When TiSi$_3$C$_4$ (P3m1, No. 156) is calculated with r2SCAN meta-GGA, the hole effective mass (harmonic mean over directions) is 0.701 mₑ. When ZrSeN$_2$S (I$\bar{4}$m2, No. 119) is calculated with PET-MAD-S 1.6 (machine-learned potential), the formation energy from the elements is -0.16 eV/atom. We ran rev-vdW-DF2 on hexagonal boron nitride ([11$\bar{2}$0]–[1$\bar{1}$00] shear strain: +0.75%) and found that its electron effective mass is 0.52 mₑ. We ran GGA-PBE on Hf$_2$Zr$_3$NbN$_6$ (P3m1, No. 156) and found that its density is 9.521 g/cm^3, its mean nearest-neighbor separation is 2.260 angstrom, its lattice parameter along the a axis is 3.142 angstrom, its cell length c is 16.48 angstrom and its average Nb-site bond length (6 nearest neighbors) is 2.241 angstrom. When HfTa$_2$Nb$_2$C$_5$ (R$\bar{3}$m, No. 166) ((0001) biaxial strain, ε = -1.5%) is calculated with GGA-PBEsol, the electronic density of states near the Fermi level (within about 0.2 eV) is 0.288 states/eV per atom. We ran GGA-PBEsol on a 2D slab of NiClI (biaxial in-plane strain ε = +2.4%) and found that its average in-plane stress (tensile positive) is 1.170 N/m. When Ba$_2$TiSnO$_6$ (Fm$\bar{3}$m, No. 225) (+2.4% (001) biaxial strain, out-of-plane dimension fixed) is calculated with rigid-ion Morse (force field), the lowest zone-center optical phonon frequency (negative if imaginary) is 115.3 cm^-1. When GaSb3SeTe5 (Imm2) is calculated with GGA-PBEsol, the lattice parameter along the a axis is 4.272 angstrom, the b-axis length is 6.128 angstrom, the cell length c is 21.95 angstrom, the density is 6.659 g/cm^3, the mean nearest-neighbor separation is 3.001 angstrom and the shortest bond length from Ga to its first coordination sphere is 2.963 angstrom. We ran GFN1-xTB (tight binding) on Si$_2$CGe (P$\bar{4}$m2, No. 115) ((001) biaxial strain, ε = -2%) and found that its lowest zone-center optical phonon frequency (negative if imaginary) is 153.0 cm^-1. When MnCo$_7$ (Cmm2, No. 35) (+2% strain applied along the [100] axis) is calculated with r2SCAN meta-GGA, the magnetic moment per atom is 1.96 μB/atom. We ran GGA-PBEsol on ordered Sc$_{0.25}$Ga$_{0.5}$Al$_{0.25}$N (P$\bar{4}$2m, No. 111) (remark: without LO-TO splitting) and found that its maximum zone-center phonon frequency (no LO-TO splitting) is 693 cm^-1. When ordered Sn$_{0.125}$Ge$_{0.125}$Si$_{0.75}$O$_2$ (C2, No. 5) ((010) biaxial strain, ε = -2%) is calculated with GGA-PBEsol (remark: doubtful), the hole effective mass (harmonic mean over directions) is 3.187 mₑ. We ran B3LYP on Cd$_3$MnTe$_4$ (Pmm2, No. 25) and found that its calculated electronic band gap is 2.12 eV. When manganese monosulfide (P6$_3$/mmc, No. 194) (in the unit cell of MnSe) is calculated with GGA-PBEsol, the magnetic moment per atom is 2.11 μB/atom. We ran GGA-PBE on LaCeBr6 (P-6) (+3% uniaxial strain along [0001]) (remark: doubtful) and found that its E(ε) − E(0) is 6.533 meV/atom. When LaScAl$_2$O$_6$ (I$\bar{4}$2m, No. 121) is calculated with GGA-PBE, the calculated electronic band gap is 3.00 eV. When Cu3NbSe2S2 (Cmm2) is calculated with GGA-PBEsol (remark: doubtful), the electron effective mass is 1.10 mₑ. We ran BLYP on a 2D slab of tin(II) sulfide (biaxial in-plane strain ε = +1.5%) and found that its ionization energy is 4.29 eV. We ran GGA-PBE on SnGeSeTe (P4mm) (+3% uniaxial strain along [100]) (remark: doubtful: the gap is so narrow that the bands may be crossed or inverted) and found that its calculated lowest direct band-gap energy E$_{dir}$ is 0.202 eV. We ran GGA-PBE on BaSrHfSnO$_6$ (F$\bar{4}$3m, No. 216) and found that its mean atomic volume is 14.5 Å³ per atom. When Fe$_9$Pt$_2$Ni (P4/mmm, No. 123) is calculated with GGA-PBEsol, the electronic density of states near the Fermi level (within about 0.4 eV) is 0.954 states/eV per atom, the near-E$_F$ spin polarization is -53.29 % and the maximum local spin moment is 2.819 μB. When copper iron selenide (P$\bar{4}$2m, No. 111) ((001) biaxial strain, ε = -1.5%) is calculated with SevenNet-0 (machine-learned potential), the mean atomic volume is 20.4 Å³ per atom. In experiments on unstrained CuFeSe2 (P-42c), the volume is 21.12 Å³/atom (diffraction). We ran GGA-PBE on a 2D slab of TiMoSe$_2$Te$_2$ (in the unit cell of WMoSe$_2$Te$_2$) and found that its electronic density of states near the Fermi level (within about 0.2 eV) is 0.615 states/eV per atom. When Al$_4$Hf$_3$C$_6$ (R$\bar{3}$m, No. 166) ((0001) biaxial strain, ε = -2.25%) is calculated with GGA-PBEsol, the perpendicular strain ε$_⊥$ along the (0001) normal is 1.019 %. We ran GGA-PBE on CdCsF2I (Pmmm) (-1% equibiaxial strain in (001)) and found that its mean atomic volume is 27.4 Å³ per atom. We ran GGA-PBEsol on zinc(II) sulfide (P6$_3$mc, No. 186) ((0001) biaxial strain, ε = +1.5%) and found that its perpendicular strain ε$_⊥$ along the (0001) normal is -0.954 %. When lonsdaleite germanium is calculated with GGA-PBEsol, the mean atomic volume is 23.0 Å³ per atom. Experiment gives Ge (Fd-3m) a volume of 22.64 Å³/atom (298 K, diffraction). When SrNb$_2$C$_2$ (P2/m, No. 10) ((001) biaxial strain, ε = -2%) is calculated with GGA-PBEsol, the electronic density of states near the Fermi level (within about 0.2 eV) is 0.650 states/eV per atom, the E(ε) − E(0) is 7.632 meV/atom and the mean in-plane stress σ$_∥$ (positive = tensile) is -3.417 GPa. We ran GGA-PBEsol on Co2CuNi (Cmmm) and found that its density is 9.386 g/cm^3, its mean nearest-neighbor separation is 2.427 angstrom, its lattice parameter along the a axis is 4.857 angstrom, its b-axis length is 7.207 angstrom, its cell length c is 2.427 angstrom and its average Cu-site bond length (12 nearest neighbors) is 2.468 angstrom. We ran GLLB-SC on ordered Ge$_{0.75}$Si$_{0.25}$ (R3m, No. 160) ((0001) biaxial strain, ε = -1.5%) and found that its calculated electronic band gap is 0.48 eV. When Zr2TaMoC4 (C2/m) is calculated with RPBE, the calculated electronic band gap is 0.00 eV. When BaHg (Pm$\bar{3}$m, No. 221) ((001) biaxial strain, ε = +2%) is calculated with optB86b-vdW (remark: without LO-TO splitting), the maximum zone-center phonon frequency (no LO-TO splitting) is 72 cm^-1.